Computed values

orthorhombic La₂Pr₂O₄Se₃ in Amm2, #38
functional: HSE06
remark: 4f levels left out
calculated bandgap energy: 2.38 eV

tetragonal TlLaThN₂ in I4mm, #107
functional: r2SCAN
calculated bandgap energy: 0.00 eV

monoclinic Ba₂Cu₂ThTe₅ in C2/m, #12, start: r²SCAN
functional: GW (G0W0@r²SCAN)
calculated bandgap energy: 0.78 eV

Zn2ZrON2 in P3m1
functional: HSE06+D3
calculated bandgap energy: 2.17 eV

Cs2Pd3P2 in P-3m1
functional: HSE06
calculated bandgap energy: 0.00 eV

Li3MgH5 in P4/mbm
functional: r2SCAN
calculated bandgap energy: 2.96 eV

tetragonal CdGaAlTe₄ in I4̄, #82
functional: HSE06+D3
calculated bandgap energy: 1.66 eV

Na3Li(CO3)2 in C2/m
functional: r2SCAN
calculated bandgap energy: 5.14 eV

tetragonal BaMgGe in P4/nmm, #129
functional: r2SCAN
calculated bandgap energy: 0.00 eV

cubic ThNH in F4̄3m, #216
functional: HSE06
calculated bandgap energy: 3.41 eV

monoclinic HgAlF₅ in C2/c, #15
functional: DD-r²SCANH with spin-orbit coupling
calculated bandgap energy: 7.90 eV

hafnon (HfSiO₄)
functional: HSE06
calculated bandgap energy: 7.27 eV
observed: HfSiO4 (amorphous): band gap = 6.0 eV

triclinic Ba₂Ag₆S₅ in P1̄, #2
functional: r2SCAN
calculated bandgap energy: 1.11 eV

rhombohedral CaLaH₅ in R3m, #160
functional: r2SCAN
calculated bandgap energy: 1.01 eV

tetragonal Na₂CdBr₂F₂ in I4/mmm, #139
functional: HSE06
calculated bandgap energy: 4.37 eV

trigonal Ba₂TeI₂ in P3̄m1, #164
functional: HSE06
calculated bandgap energy: 3.32 eV

Na3H(OH)2 in C2/m
functional: r2SCAN
calculated bandgap energy: 4.57 eV

monoclinic CdCl₂ in C2/m, #12
functional: r²SCAN+D4
calculated bandgap energy: 3.69 eV
observed: CdCl2 (R-3m): band gap = 6.4 eV (single crystal, near-normal-incidence reflectance)

trigonal LiYCu₂P₂ in P3̄m1, #164
functional: r2SCAN
calculated bandgap energy: 0.00 eV

BaHg2ZnS4 in I222
functional: HSE06
calculated bandgap energy: 2.07 eV

kaolinite (Al₂Si₂O₅(OH)₄)
functional: DD-r²SCANH
calculated bandgap energy: 9.73 eV

orthorhombic K₂ZnH₄ in Fddd, #70
functional: HSE06
calculated bandgap energy: 4.70 eV

monoclinic Cu₂ScAlO₄ in C2/m, #12
functional: HSE06
calculated bandgap energy: 3.36 eV

triclinic BiB₃O₆ in P1̄, #2
functional: G0W0 with spin-orbit coupling
calculated bandgap energy: 6.24 eV
observed: BiB3O6 (C2): band gap = 4.55 eV (single crystal)